Computed values

With DFT-HSE06, we obtain for ordered K₀.₅Rb₁.₅BrClF₂ (Amm2, no. 38) a theoretical band gap of 4.02 eV.
Calculations on Cd$_{2}$Mg$_{3}$ZnTe$_{6}$ (P1, #1) with GW (G0W0@r²SCAN) yield a theoretical band gap of 2.80 eV.
With DFT (LDA), we obtain for BaSr$_{2}$Mg$_{2}$As$_{4}$ (C2/m, #12) a theoretical band gap of 0.00 eV.
Calculations on CaNiIn2 (Cmcm) with optPBE-vdW yield a theoretical band gap of 0.00 eV.
With mBEEF, we obtain for Mg$_{2}$Cd$_{3}$S$_{2}$Te$_{3}$ (Imm2, #44) a theoretical band gap of 1.54 eV.
Calculations on WMoSe$_{4}$ (Cm, #8) with r²SCAN+D3(BJ) yield a theoretical band gap of 1.06 eV. Experiment gives Mo0.5W0.5Se2 (monolayer, P63/mmc) an optical gap of 1.63 eV (monolayer, 12 K, photoluminescence).
With MS-PBEl, we obtain for Lu2AsBi (R-3m) a theoretical band gap of 0.00 eV.
Calculations on platinum ditelluride (PtTe$_{2}$) (P-3m1, #164) (+0.5% uniaxial strain along [11-20]) with DFT-r2SCAN yield a theoretical band gap of 0.00 eV. In the lab, PtTe2 (layered 1T, P-3m1) shows a band gap of 0.5 eV (monolayer, scanning tunneling spectroscopy).
Calculations on Cu$_{3}$VS$_{2}$Te$_{2}$ (Cmm2, #35) with DFT-HSE06 yield a theoretical band gap of 1.28 eV.
Calculations on KLi$_{5}$Bi$_{2}$ (P3m1, #156) with DFT-r2SCAN yield a theoretical band gap of 0.33 eV.
Calculations on CsAcF$_{4}$ (P4/mmm, #123) (+2% uniaxial strain along [001]) with WC yield a theoretical band gap of 6.09 eV.
Calculations on Sb2AlNAs2 (P3m1) with DFT-PBEsol yield a theoretical band gap of 0.00 eV.
Calculations on CaCd2ZnSe4 (R3m) (at 4 GPa) with DFT-HSE06 yield a theoretical band gap of 1.87 eV.
Calculations on GaAlN$_{2}$ (R3m, #160) (+2% biaxial strain in the (10-10) plane, other dimensions held) with r²SCAN+rVV10 yield a theoretical band gap of 2.66 eV.
With DFT-HSE06, we obtain for YScN$_{2}$ (Pmmn, #59) (+0.75% biaxial strain in the (001) plane) a theoretical band gap of 0.95 eV.
Calculations on Tl$_{4}$GeSb$_{2}$Te (I-42m, #121) with DFT-HSE06 yield a theoretical band gap of 0.00 eV.
With DFT-HSE06, we obtain for strontium nitride hydride (Sr$_{2}$NH) (P-3m1, #164) (on the lattice of Ba2NH) a theoretical band gap of 2.40 eV.
With DFT-PBEsol, we obtain for In$_{2}$Al$_{3}$As$_{3}$P$_{2}$ (Imm2, #44) (at 8 GPa) a theoretical band gap of 0.98 eV.
Calculations on Ti$_{2}$NbPd (Cmmm, #65) with HSEsol yield a theoretical band gap of 0.00 eV.
Calculations on RbKPdC$_{2}$ (P3m1, #156) with sX-LDA yield a theoretical band gap of 2.49 eV.
With DD-RSH-CAM, we obtain for BiAlO$_{3}$ (Amm2, #38) a theoretical band gap of 4.14 eV.
Calculations on C54 RuAl$_{2}$ (-0.5% biaxial strain in the (100) plane) with HSEsol yield a theoretical band gap of 0.63 eV. Experiment gives unstrained RuAl2 (Fddd) a band gap of 0.3 eV (polycrystal, 95% dense, Arrhenius fit of resistivity above 500 K).
With DFT-HSE06, we obtain for RbCsSc$_{2}$Se$_{4}$ (P-6m2, #187) a theoretical band gap of 2.30 eV.
With DSH, we obtain for MgZnGeSe$_{4}$ (I-4, #82) (on the lattice of ZnCdGeSe4) a theoretical band gap of 3.41 eV.